Calculated properties

formula & space group & system & method & remark & result & measured \\
\hline
tetragonal Heusler Rh2FeSn & - & - & OFR2 & - & volume 14.7 Å³ per atom & - \\
BiMn2O5 & Pbam & - & revPBE+D3 & D3 may have made this false & isotropic shear modulus 70.2 GPa; isotropic Young's modulus 181 GPa; isotropic Poisson's ratio 0.287; elastic constant C11 162 GPa; elastic constant C12 101 GPa; elastic constant C13 88.3 GPa & - \\
tetragonal TlInSe2 & I4/mcm & - & DFT (r2SCAN) & - & lattice constant a 8.176 Å; lattice constant c 6.903 Å & a = 8.075 Å \\
K2Mg(CO3)2 (potassium magnesium carbonate) & R-3m & - & PBE0 & - & bulk modulus 55 GPa & bulk modulus = 57 GPa (single crystal, synchrotron single-crystal XRD in a diamond-anvil cell) \\
rock salt cesium fluoride & - & - & DFT (r2SCAN) & - & computed least direct gap 6.23 eV & - \\
cesium terbium cadmium selenide CsTbCdSe3 & Cmcm & - & RPBE & - & volume 35.3 Å³ per atom & volume = 31.23 Å³/atom (153 K, diffraction) \\
Heusler Ni2TaAl & - & - & PBE+D3 & - & lattice constant a 5.924 Å & a = 5.949 Å (Cu2MnAl type) \\
RbPb2Cl5 & P21/c & - & PBE+D3 & - & volume 28.2 Å³ per atom & - \\
MnNb2O6 & Pbcn & - & r2SCAN, with HSE06's ε∞ & - & static permittivity 23.4 & static permittivity = 22.4 (ceramic, microwave frequency) \\
gadolinium aluminate perovskite & Pnma & - & optB86b-vdW & - & lattice constant a 5.328 Å; lattice constant b 7.464 Å; lattice constant c 5.257 Å & a = 5.29, b = 7.44, c = 5.25 Å (powder XRD, on the paper's own axes) \\
A15 niobium-germanium & Pm-3n & - & OFR2 & - & longitudinal speed of sound 5.57 km/s; transverse speed of sound 2.66 km/s; Debye temperature 347 K & longitudinal speed of sound = 5.78 km/s (300 K), transverse speed of sound = 2.9 km/s (300 K), Debye temperature = 302 K \\
NaCl-type barium telluride & - & based on the r²SCAN-rVV10 crystal structure & G0W0 from HSE06 & - & computed least direct gap 3.59 eV & - \\
Ba2ZnSi2O7 & C2/c & - & hybrid DFT (HSE06) & - & computed least direct gap 6.05 eV & - \\
rock salt lanthanum monotelluride & Fm-3m & - & PBEsol, at 300 K with vibrations, on the crystal relaxed again in that & - & volume 33.0 Å³ per atom & volume = 33.32 Å³/atom (diffraction) \\
Cs5P5Se12 & P-4 & - & DFT-PBEsol & - & volume 32.7 Å³ per atom & volume = 33.46 Å³/atom (292 K, diffraction) \\
delafossite cuprous chromite & - & - & DFT (r2SCAN) & - & isotropic shear modulus 60.0 GPa; isotropic Young's modulus 161 GPa; isotropic Poisson's ratio 0.345; elastic constant C11 236 GPa; elastic constant C12 82.1 GPa; elastic constant C13 139 GPa & C11 = 242 GPa (experimental value quoted from Aktas et al.) \\